Simulation summary

TiTaSiGe (space group Pmm2) by r²SCAN → volume 15.8 Å³ per atom
Ir2NiCuAl4 (space group Cmmm), -1.2% uniaxial strain along [010] by DFT-LDA → volume 12.5 Å³ per atom
InGaSeTe (space group P63mc) by PBE+D3(BJ) → volume 29.5 Å³ per atom
β-titanium tribromide (space group P63/mcm), (0001) in-plane biaxial strain of +3.6% by DFT-LDA → volume 25.9 Å³ per atom [lab value: unstrained TiBr3 (R-3): volume = 28.21 Å³/atom (diffraction)]